Simulation summary

1. trigonal tellurium [No. 154]: rev-vdW-DF2 relative energy vs. the Pm-3m polymorph -27.77 meV atom⁻¹
2. SnGeBi4S8 [No. 12]: rVV10 bulk modulus B0 41 GPa
3. Zn4Sn2SiGeO12 [No. 146]: r2SCAN meta-GGA mean atomic volume 10 Å3/atom
4. wurtzite aluminum nitride: r2SCAN meta-GGA (remark: without LO-TO splitting) highest Γ-point phonon frequency 740 cm⁻¹ [experiment: AlN (F-43m): highest zone-centre phonon = 646 cm⁻¹ (film, infrared spectroscopic ellipsometry)]
5. Ba3Zr2TiO9 [No. 123]: MACE-MPA-0 (machine-learned potential) mean atomic volume 15 Å3/atom
6. MgCd2CoO4 [P3m1]: DFT (PBE) (remark: not the ground state) mass density 5.385 g cm⁻³, mean nearest-neighbour distance 2.032 Å, length of lattice vector a 3.412 Å, cell parameter along the c axis 11.38 Å, mean distance between the cobalt site and the 4 closest atoms 2.015 Å
7. CoWP [No. 62], ε_[010] = +2%, uniaxial: PW91 electronic DOS in a window of about ±0.4 eV centered on the Fermi energy 0.634 states/eV per atom, strain energy 3.287 meV atom⁻¹, σ (uniaxial, tension positive) 4.693 GPa
8. PbSiGe2 [No. 156]: PET-OMat-S (machine-learned potential) c44 24.57 GPa, Hill-averaged Poisson ratio 0.263, polycrystalline longitudinal sound velocity 3.782 km/s, isotropic aggregate VS 2.146 km/s, Debye temperature from elastic constants 235.6 K
9. ZrSn3S8 [No. 166], +1.5% biaxial strain parallel to (0001): PET-OMAD-S+D3(BJ) (machine-learned potential) strain energy 3.070 meV atom⁻¹, mean in-plane stress σ∥ (positive = tensile) 1.463 GPa
10. AlBNP [P-6m2]: r2SCAN+D3(BJ) length of lattice vector a 3.150 Å, cell parameter along the c axis 7.263 Å, mass density 2.202 g cm⁻³, mean nearest-neighbour distance 1.819 Å
11. MgZnO2 [No. 59]: DFT (PBEsol) static relative permittivity 16
12. Ag4ClI3 [No. 156]: PBE+D3(BJ) mean atomic volume 29 Å3/atom
13. Hf3Co3Ge2Si [No. 174]: DFT-LDA electronic DOS in a window of about ±0.2 eV centered on the Fermi energy 0.678 states/eV per atom
14. TiTa [Cmmm]: DFT (PBEsol) length of lattice vector a 3.228 Å, unit cell dimension b 4.591 Å, cell parameter along the c axis 4.592 Å, mass density 11.16 g cm⁻³, mean nearest-neighbour distance 2.806 Å, d_min(Ti–first shell) 2.806 Å
15. KAgBr2 [No. 164], (0001) biaxial strain, ε∥ = +1.5%, ε⊥ = 0: DFT (PBEsol) (remark: without LO-TO splitting) highest Γ-point phonon frequency 141 cm⁻¹
16. Nb2W2S7Se [Pm], -3.6% uniaxial strain along [100]: PBE+D3(BJ) length of lattice vector a 5.423 Å, unit cell dimension b 3.270 Å, cell parameter along the c axis 12.09 Å, mass density 6.635 g cm⁻³, mean nearest-neighbour distance 2.418 Å, d_min(Se–first shell) 2.520 Å